DFT results

formula  symmetry  system  functional  remark  result  lab value
Cd3Hg2Se5  I-4m2, tetragonal  -  DFT-PBEsol  -  atomic volume 28.6 Å3/atom  -
WCoCu  P3_112, trigonal  lattice parameters set to WCoAl values  DFT (LDA)  -  mean nearest-neighbour (NN) spacing 2.560 Å; ⟨dNN⟩ (Cu site, 12-fold coordination) 2.634 Å  -
HgMnTe2  P-4m2, tetragonal  -  DFT-PBE  not the ground state  E_form -0.13 eV atom⁻¹  -
stannic selenide  -  nanosheet  DFT-PBEsol  without LO-TO splitting  ω_max(Γ) 259 1/cm  -
BiInSe3  -  nanosheet, +3.6% in-plane uniaxial strain perpendicular to the shortest lattice vector, other dimensions fixed  DFT-PBE  -  mean nearest-neighbour (NN) spacing 2.802 Å; thickness t measured between outermost atomic centres 6.702 Å; d_min(Se–first shell) 2.739 Å; d_max from Se to its first coordination shell 3.184 Å  -
ZrPtS4  P2/m, monoclinic  biaxially strained by -1% in the (100) plane  PET-MAD-S 1.6+D3(BJ) (machine-learned potential)  -  atomic volume 20.5 Å3/atom  -
MnFePd3Ni3  P4mm, tetragonal  biaxially strained by -1.5% in the (001) plane  DFT-PBEsol  -  ε⊥ (normal to the (001) plane) 1.859 %  -
HfMoN2  P-3m1, trigonal  biaxially strained by +1.6% in the (11-20) plane  DFT-PBE  -  electronic density of states near the Fermi level (within about 0.2 eV) 0.281 states/eV per atom; average vF 3.502 10⁵ m/s; E(ε) − E(0) 10.79 meV per atom; mean in-plane normal stress in the tension-positive convention 9.774 GPa  -
copper antimony diselenide  P3m1, trigonal  -  DFT-PBEsol  -  atomic volume 25.0 Å3/atom  -
GdScF6  P-3m1, trigonal  -  SevenNet-l3i5+D3(BJ) (machine-learned potential)  -  E_form -3.99 eV atom⁻¹  -
Mg2Sc2AlGaO8  Pm  +1.6% uniaxial strain along [100]  DFT (LDA)  -  d_max from Ga to its first coordination shell 1.936 Å; average transverse strain -0.533 %  -
LaYNb2O8  C2, monoclinic  -  MACE-MPA-0 (machine-learned potential)  -  polycrystalline shear modulus in the Voigt-Reuss-Hill approximation 47.63 GPa; modulus of elasticity (Hill average) 126.2 GPa; νH 0.325; vL (polycrystal) 5.774 km s⁻¹; shear sound speed (polycrystalline) 2.938 km s⁻¹; elastic Debye temperature θD 410.8 K  -
WMoS2Te2  P-6m2, hexagonal  -  rev-vdW-DF2  -  K0 51 GPa  -
VZn3  Pm-3m  -  WC  -  atomic volume 13.4 Å3/atom  volume = 14.24 Å³/atom (diffraction)
14H-carborundum  -  under biaxial strain of +1.5% in the (10-10) plane, other dimensions fixed  Vashishta (force field)  -  E(ε) − E(0) 7.535 meV per atom; mean in-plane normal stress in the tension-positive convention 7.378 GPa  -
ScBiTi2O6  R3, rhombohedral  -  SevenNet-l3i5 (machine-learned potential)  -  K0 143 GPa  -
K4ZnP2  R-3m, rhombohedral  -  DFT-PBEsol  doubtful  relative permittivity εr (electronic contribution, averaged over directions) 4.733; directionally averaged long-wavelength refractive index 2.175  -
cubic zinc(II) sulfide  -  -  PET-OMAD-S (machine-learned potential)  -  atomic volume 19.2 Å3/atom  volume = 19.09 Å³/atom (diffraction)
Mn3Fe3Sn2  P4mm, tetragonal  -  LAK  -  net magnetic moment μ 2.46 μ_B/atom  -
CaZnPI  R3m, rhombohedral  -  PET-MAD-S 1.6 (machine-learned potential)  -  K0 27 GPa  -
Fe2Co4PbSi  R-3m, rhombohedral  biaxially strained by -1% in the (0001) plane  DFT-PBEsol  -  electronic density of states near the Fermi level (within about 0.2 eV) 0.623 states/eV per atom; DOS spin polarization near EF -21.94 %; largest on-site spin moment 2.703 Bohr magnetons  -
Mo2SeTe3  P21/m  -  r²SCAN+D3(BJ)  -  unit cell dimension a 6.295 Å; unit cell dimension b 3.414 Å; lattice parameter c 13.90 Å; density 7.330 g/cc; mean nearest-neighbour (NN) spacing 2.668 Å; lattice angle β of the conventional cell 97.37 °  -
PbSnSTe  Amm2  -  DFT (LDA)  doubtful: it includes the strain energy of another functional's geometry  E_form -0.30 eV atom⁻¹  -
PdAu  R-3m, rhombohedral  biaxially strained by +0.5% in the (0001) plane  DFT-PBEsol  -  electronic density of states near the Fermi level (within about 0.2 eV) 0.656 states/eV per atom; average vF 5.074 10⁵ m/s; E(ε) − E(0) 0.649 meV per atom; mean in-plane normal stress in the tension-positive convention 1.313 GPa  -
δ-H3AlO3  -  biaxially strained by +2% in the (001) plane  DFT-PBE  -  conduction-band effective mass 0.41 m₀  -
bismuth iron oxide  R3c, rhombohedral  AFM, alternating (0001) planes  DFT-PBEsol  doubtful  energy difference E − E(FM start) -315.1 meV per Fe atom  -
SrCaNCl  R3m  +1.2% biaxial strain in the (0001) plane  DFT-PBE  -  ε⊥ (normal to the (0001) plane) -0.628 %  -
3C-aluminium nitride  -  -  DFT-PBE  -  atomic volume 10.7 Å3/atom  AlN (P63mc): volume = 10.43 Å³/atom (diffraction)
SnSiO4  P2_1, monoclinic  under biaxial strain of -1.5% in the (010) plane, other dimensions fixed  PBE0@PBE  -  calculated smallest valence-to-conduction band gap at the same k-point 5.148 eV  -
Al4TeSeS2  P3m1  +2% uniaxial strain along [11-20]  MACE-MPA-0+D3(BJ) (machine-learned potential)  -  E(ε) − E(0) 1.548 meV per atom; σ_uniaxial (tensile > 0) 0.981 GPa  -
β-trisilicon tetranitride  -  -  DFT-PBE  -  minimum optical phonon frequency ω_min at the Γ point (imaginary modes negative) 176.4 1/cm; relative permittivity εr (electronic contribution, averaged over directions) 4.281; directionally averaged long-wavelength refractive index 2.069; extraordinary minus ordinary refractive index 0.022  electronic permittivity = 4, refractive index = 2.05 (β, at 589 nm, in the basal plane)
Sn2SiGe3  P3m1, trigonal  -  PET-OMAD-S (machine-learned potential)  -  atomic volume 26.0 Å3/atom  -